Calculated properties

Compound & Space group & Case & Functional & Result & experiment \\
\hline
Ba2Zn3Al & Fmmm & - & r²SCAN & reflectance (450 nm) 39 %; reflectance (550 nm) 60 %; reflectance (633 nm) 64 %; reflectance (650 nm) 65 % & - \\
BaFeNpO$_5$ & C2/c, no. 15 & - & r2SCAN+U & electron mass (at 2° from c) 1.0 m_e; electron mass (along b) 5.5 m_e; electron mass (at 2° from the normal to the bc plane) 8.2 m_e & - \\
Mg$_2$Ni$_3$Ga & P6$_3$/mmc, no. 194 & - & r²SCAN & quadrupole coupling size (Ni) 16.2 MHz; highest NQR line (Ni) 8.46 MHz; field gradient Vzz (Ga) -9.02 ×10²¹ V/m²; field gradient's asymmetry (Ga) 0.00; quadrupole coupling size (Ga) 37.3 MHz; highest NQR line (Ga) 18.7 MHz & - \\
Ru$_2$Pt$_3$ & R$\bar{3}$m, no. 166 & - & r²SCAN & volume 15 Å³ per atom & - \\
La$_2$MgSnC & P4/mmm, no. 123 & - & r²SCAN & plasma frequency 1.68 eV; rms Fermi velocity 4.17 ×10⁵ m/s; resistivity times mean free path 77.7 ×10⁻¹⁶ Ω m²; lowest plasma frequency 1.64 eV; highest plasma frequency 1.76 eV; resistivity times mean free path along best axis 75.2 ×10⁻¹⁶ Ω m² & - \\
Zn2MnSiO4(OH)2 & P21/c & - & r2SCAN+U & electron density of states mass 0.42 m_e; effective density of conduction states at 300 K 6.9e+18 per cm³; distance to the next conduction band of its spin 1.28 eV; hole mass 9.4 m_e; hole density of states mass 9.0 m_e; effective density of valence states at 300 K 6.8e+20 per cm³ & - \\
SrMoF$_6$ & P312, no. 149 & - & r2SCAN+U shifted to the HSE06 gap & refractive index at 589 nm (across c) 1.52; refractive index at 589 nm (along c) 1.55 & - \\
In$_2$Ga$_3$Bi$_2$ & C2/m, no. 12 & - & r2SCAN+rVV10 & field gradient Vzz (In) -5.03 ×10²¹ V/m²; field gradient's asymmetry (In) 0.88; quadrupole coupling size (In) 93.9 MHz; highest NQR line (In) 14.6 MHz; field gradient Vzz (Bi) -18.2 ×10²¹ V/m²; field gradient's asymmetry (Bi) 0.61 & - \\
C9H7FO4 & P-1 & - & r2SCAN+rVV10 & mean electron effective mass 5.50 electron masses & - \\
barium tellurite & Pnma, no. 62 & - & HSE & calculated band gap 4.4 eV & BaTeO3 (P21/m): band gap 3.7 eV (powder, diffuse reflectance) \\
MgPd$_2$Te & P4/mmm, no. 123 & - & r²SCAN & resistivity times mean free path along worst axis 14.3 ×10⁻¹⁶ Ω m² & - \\
Ba3Au2Al4 & C2/m & - & r²SCAN & formation energy -0.5 eV per atom & - \\
Sc$_4$IrGa$_3$ & P4/mmm, no. 123 & - & r²SCAN & interband ε2 (0.5 eV) 26; interband ε2 (0.75 eV) 24; interband ε2 (1 eV) 23; interband ε2 (1.25 eV) 35; interband ε2 (1.5 eV) 39; interband ε2 (2 eV) 24 & - \\
BaMg$_2$Ni$_9$ & R$\bar{3}$m, no. 166 & - & r²SCAN & volume 14 Å³ per atom & - \\
CaRuRhP$_2$ & I$\bar{4}$m2, no. 119 & Mössbauer signal from 99Ru nuclei & r²SCAN & isomer shift against Ru metal (Ru) -0.48 mm/s; quadrupole coupling (Ru) -0.18 mm/s; field gradient Vzz (Ru) -2.30 ×10²¹ V/m²; field gradient's asymmetry (Ru) 0.00 & - \\
Na$_2$Ba$_2$BiSb & P$\bar{6}$m2, no. 187 & - & r2SCAN+rVV10 & formation energy -1.0 eV per atom & - \\